Simulation summary

HfMoSi₆Ti (P2) by WC => atomic volume 14.4 Å³ per atom
LaLiP₂Pb (Pmmm) by PET-OMAD-S (machine-learned potential) => atomic volume 21.5 Å³ per atom
lanthanum silver oxysulfide (P3m1), (0001) in-plane biaxial strain of -0.8% by GGA-PBE => atomic volume 22.1 Å³ per atom; vs expt.: unstrained LaAgOS (P4/nmm): volume = 18.74 Å³/atom (diffraction)
O₆Si₂Sn (C222) by GGA-PBEsol => atomic volume 16.2 Å³ per atom